First-principles data

hexagonal NbScN₂I₂ in P-6m2; rSCAN; volume per atom 20.7 Å³ per atom
InGa3Al4N8 in Cm, +0.5% uniaxial strain along [001]; GGA-PBEsol; volume per atom 11.4 Å³ per atom
orthorhombic TiHfS₄ in Cmmm, +4.5% (001) biaxial strain; GGA-PBE; volume per atom 22.7 Å³ per atom
rhombohedral PbBaF₂Cl₂ in R-3m; RPBE; volume per atom 28.5 Å³ per atom
TiNbCN in P4/mmm; PET-MAD-S 1.6 (machine-learned potential); volume per atom 10.5 Å³ per atom
trigonal Sn₂Pb₂RbCsO₇ in P3; GGA-PBEsol; volume per atom 22.1 Å³ per atom
tetragonal Al₂CuPt in P4mm; BLYP; volume per atom 15.6 Å³ per atom
hexagonal Sc₂H₃P₃O₉ in P6₃/m, -1.5% (0001) biaxial strain; CHGNet 0.3.0+D3(BJ) (machine-learned potential); volume per atom 12.9 Å³ per atom [experimental value: unstrained Sc2H3P3O9 (P63/m): volume 13.52 Å³/atom (293 K, diffraction)]
tetragonal NbTa₂K₃Se₉ in P4/mmm; r2SCAN+D3(BJ)-ATM; volume per atom 26.0 Å³ per atom
cubic Al₂RhRu in Fm-3m; GGA-PBE; volume per atom 13.5 Å³ per atom
altaite (PbTe), under uniaxial strain of +0.5% in the [001] direction; PW91; volume per atom 35.2 Å³ per atom [experimental value: unstrained PbTe (Fm-3m): volume 33.60 Å³/atom (diffraction)]
cubic Ga₄AsP₃ in P-43m, under uniaxial strain of -1.2% in the [110] direction; GFN1-xTB (tight binding); volume per atom 22.7 Å³ per atom